Calculated properties

With r²SCAN, we obtain for Y₂NiGa (P2₁/m, #11) a bulk modulus of 74 GPa.
With r2SCANh, we obtain for Hg₇CdZn₂₄S₃₂ (Cm, #8) a net moment of 0.00 μB per atom.
With r2SCAN+rVV10, we obtain for Sr₁₉In₉N₉ (C2/m, #12) (remark: the magnetic order is undecided) a largest atomic moment of 0.18 μB, a magnetisation of 0.00 T, a size of the spin polarisation at Fermi level of 28 % and a lead of parallel spins over the best other order of -4 meV per magnetic atom.
Calculations on Ca₇TiIr₁₆O₄₈ (C2/m, #12) with r²SCAN yield a bulk modulus of 125 GPa.
Calculations on stannite copper cadmium germanium sulfide with DD-r2SCANH with spin-orbit coupling yield a calculated band gap of 1.57 eV. In the lab, Cu2CdGeS4 (orthorhombic, Pmn21) shows a band gap of 2.05 eV.
With r2SCAN+rVV10, we obtain for the (011̄2) facet of K₃Bi₂I₆Br₃ (P3̄m1, #164) (remark: perhaps lowered by a distortion) a surface energy of 0.13 J/m².
With r2SCAN+U, we obtain for BaCo2(PO4)2 (P-3) a largest atomic moment of 2.50 μB, a magnetisation of 0.00 T and a lead of parallel spins over the best other order of -2 meV per magnetic atom.
With r2SCAN+rVV10, without spin-orbit coupling, averaged at 300 K, over all directions, we obtain for Mg₂GaPN₄ (Pc, #7) a mean hole mass of 1.57 mₑ.
With r²SCAN, we obtain for Sr₃Pb₂MgO₈ (Pm, #6) a net moment of 0.00 μB per atom.
Calculations on ordered Ba₀.₂Sr₀.₈O (R3̄m, #166) with HSE yield a calculated band gap of 4.21 eV.
With HSE06, as a correction to r2SCAN+rVV10, we obtain for the (102) surface of BaCdPF (P4/nmm) an ionisation energy by HSE06 of 3.86 eV and an electron affinity by HSE06 at the most stable face of 2.01 eV.
With r²SCAN, we obtain for Co₃Ni₅ (P2/m, #10) a shear modulus of 102 GPa and a Young's modulus of 265 GPa.
With an optimally tuned hybrid with spin-orbit coupling, we obtain for Li3PaSe4 (P2/c) a calculated band gap of 2.65 eV.
With r²SCAN, we obtain for MgZr4O4N (I4/m) (no spin) a volume of 11.5 Å³ per atom.
With r²SCAN, we obtain for TiMo4 (R-3m) an energy of formation of -0.14 eV per atom.
With r²SCAN, we obtain for Ag₁₆Hg₈Ge₇IrO₃₂ (P1, #1) a volume of 15.0 Å³ per atom.
Calculations on the (001) facet of ThMn₂Ge₂ (I4/mmm, #139) (slab: large) with r²SCAN yield an adsorption energy of Cl by r2SCAN of -2.95 eV.
Calculations on the (001) facet of lanthanum arsenate (LaAsO₄) (I4₁/a, #88) with HSE06, as a correction to r2SCAN+rVV10 yield an ionisation energy by HSE06 of 8.25 eV and an electron affinity by HSE06 of 1.93 eV.
Calculations on the (100) facet of Ga₁₆Ge₇SiS₈ (I4̄, #82) with r²SCAN yield a surface energy of 0.68 J/m².
With HSE06 with spin-orbit coupling where it matters, at 300 K, we obtain for GeAs₄Se₈ (F4̄3m, #216) a density-of-states mass of the holes in HSE06 of 1.57 mₑ.
With r²SCAN, we obtain for BaGdAgTe3 (Cmcm) a density of 6.55 g/cm³, an energy above competing phases of -35 meV/atom and a cohesive energy of 4.11 eV/atom.
With r²SCAN, we obtain for Sr₂₃GeNb₄O₃₂ (Cm, #8) a net moment of 0.00 μB per atom.
With r2SCAN0, we obtain for Hf7NbO16 (P1) an energy of formation of -3.74 eV per atom.
With r²SCAN, we obtain for the (0001) facet of Sc₃Zr₂Si₃ (P6₃/mcm, #193) a surface energy of 1.55 J/m².
Calculations on MgCoNi (Cmcm, #63) (elements: metals) with r²SCAN yield an energy of the cheapest swap of two unlike atoms of 0.01 eV.
Calculations on the (102) facet of Sr₃Si₂ (P4₃2₁2, #96) with r²SCAN yield a surface energy of 0.67 J/m².
Calculations on Ca₂₃Ge₄AsO₃₂ (P1, #1) with HSE yield a calculated band gap of 1.58 eV.
With r²SCAN, we obtain for L21 Fe₂TaGa a bulk modulus of 160 GPa.
With HSE06 with spin-orbit coupling where it matters, averaged at 300 K, over all directions, we obtain for 2H-tungsten disulfide (carriers: holes) a mean hole mass in HSE06 of 0.62 mₑ. As measured, WS2 (single layer, P63/mmc) has a hole mass of 0.39 m_e (monolayer, film, 300 K, parabolic fit of ARPES bands).
Calculations on CsNaSe (P4/nmm, #129) with r2SCAN+rVV10 yield a density of 3.97 g/cm³, an energy above competing phases of -53 meV/atom and a cohesive energy of 2.88 eV/atom.
With r²SCAN, we obtain for the (221) facet of TaMn₃ (Fm3̄m, #225) a surface energy of 2.14 J/m².
With r²SCAN, we obtain for Pd₇Te₃ (C2/m, #12) a volume of 17.9 Å³ per atom.